formula  symmetry  system  functional  remark  highest optical phonon frequency at Γ [cm-1]  experimental value
RuW7  Im-3m  -  SevenNet-l3i5 (machine-learned potential)  without LO-TO splitting  213  -
KNaSn7  P3m1  -  PET-OMat-S (machine-learned potential)  without LO-TO splitting  127  -
Ga2PN  P-4m2  -  PBEsol  without LO-TO splitting  493  -
Pd3Au  Pm-3m  on the lattice of Cu3Au  PET-OMat-S (machine-learned potential)  without LO-TO splitting  287  -
ordered BeZnS1.5Se0.5  P3m1  -  SevenNet-0 (machine-learned potential)  without LO-TO splitting  589  -
hexagonal-diamond germanium  -  under uniaxial strain of +1.6% in the [11-20] direction  PBEsol  without LO-TO splitting  284  unstrained Ge (4-layer polytype, P63/mmc): highest zone-centre phonon 299 cm⁻¹ (powder, Raman)
Heusler VMn2Al  Fm-3m  -  LDA  doubtful; without LO-TO splitting  390  -
CaF2  Fm-3m  -  PET-OMAD-S (machine-learned potential)  without LO-TO splitting  317  highest zone-centre phonon 320 cm⁻¹ (fluorite, Raman spectroscopy)
PtS2  P-3m1  +2% biaxial strain in the (0001) plane  rVV10  without LO-TO splitting  309  PtS2 (P-3m1): highest zone-centre phonon 343 cm⁻¹ (film, Raman)
w-boron nitride  P6_3mc  (10-10) biaxial strain, ε = -1%  PET-OMat-S (machine-learned potential)  without LO-TO splitting  1125  unstrained BN (hexagonal, AA' stacking, P63/mmc): highest zone-centre phonon 1367 cm⁻¹ (infrared spectroscopy)
Sn2FeNbO6  P4/mmm  -  SevenNet-0 (machine-learned potential)  not the ground state; without LO-TO splitting  614  -
CaCdGeP2  P63mc  +1% uniaxial strain along [11-20]  SevenNet-l3i5 (machine-learned potential)  without LO-TO splitting  265  -
BiAsCr2O6  R3  -  PET-OMat-S (machine-learned potential)  without LO-TO splitting  596  -
Li8BaSrB4O12  Cmmm  -  MACE-MPA-0 (machine-learned potential)  without LO-TO splitting  1263  -
nickel monoaluminide  P2_13  -  PET-OMAD-S (machine-learned potential)  without LO-TO splitting  388  -
alpha-magnesium sulfate  -  -  PBEsol  without LO-TO splitting  1225  MgSO4 (Pnma): highest zone-centre phonon 1256 cm⁻¹ (powder, Raman spectroscopy)
Ba2ZrSnO6  P4/mmm  +3% uniaxial strain along [001]  PBEsol  without LO-TO splitting  625  -
alpha-titanium  -  (0001) biaxial strain, ε = -1.6%  GFN1-xTB (tight binding)  without LO-TO splitting  306  -
β-cobalt aluminide  -  +2% strain along [111], no Poisson relaxation  EAM (force field)  without LO-TO splitting  369  -
half-Heusler YNiBi  F-43m  -  PET-OMAD-S (machine-learned potential)  without LO-TO splitting  186  -
Na2CdF2Cl2  P4/mmm  -  PET-MAD-S 1.6+D3(BJ) (machine-learned potential)  without LO-TO splitting  528  -
SnCdSSe  R3m  -  LDA  without LO-TO splitting  195  -
Ti2PtNiSn2  R3m  -  MACE-MPA-0 (machine-learned potential)  without LO-TO splitting  240  -
LaScO3  P3m1  -  SevenNet-0 (machine-learned potential)  without LO-TO splitting  589  -
EuSn3  Pm-3m  -  r2SCAN  not the ground state; without LO-TO splitting  129  -
ordered GeS0.5Se0.5  -  free-standing 2D crystal, +4.8% equibiaxial in-plane strain  PET-MAD-S 1.6 (machine-learned potential)  doubtful: it relaxed to a cell whose proportions differ from the given one's by over 8%; without LO-TO splitting  328  -
ordered Hf0.5Zr0.5S2  P2/m  +2% biaxial strain in (100), no Poisson relaxation  PBE+D3(BJ)  without LO-TO splitting  318  -
GeSi2  P3m1  under uniaxial strain of -1% in the [0001] direction  GFN1-xTB (tight binding)  without LO-TO splitting  440  -
aluminum chloride  -  free-standing 2D crystal  PET-OMat-S (machine-learned potential)  without LO-TO splitting  469  -
V2CN  P4/mmm  -2.4% biaxial strain in (110), no Poisson relaxation  r2SCAN  without LO-TO splitting  681  -
CdI2-type magnesium iodide  P-3m1  shear strain of +3.38% between the [1-100] and [11-20] directions  PBE+D3(BJ)  without LO-TO splitting  268  -
In2Sc4GaN7  Imm2  -  MACE-MPA-0 (machine-learned potential)  without LO-TO splitting  598  -